DFT results

MoPd$_{2}$Si$_{3}$ [Pmc2$_{1}$]; r²SCAN; atomic volume: 14.6 Å^3/atom
Ag$_{2}$HgSeSiTe$_{3}$ [Cm]; HSE; atomic volume: 30.3 Å^3/atom
LaSi$_{2}$SrZn$_{2}$ [P$\bar{3}$m1]; r²SCAN; atomic volume: 23.2 Å^3/atom
tetragonal NbRu; GGA-PBEsol; atomic volume: 15.4 Å^3/atom [experiment: volume = 15.88 Å³/atom (diffraction)]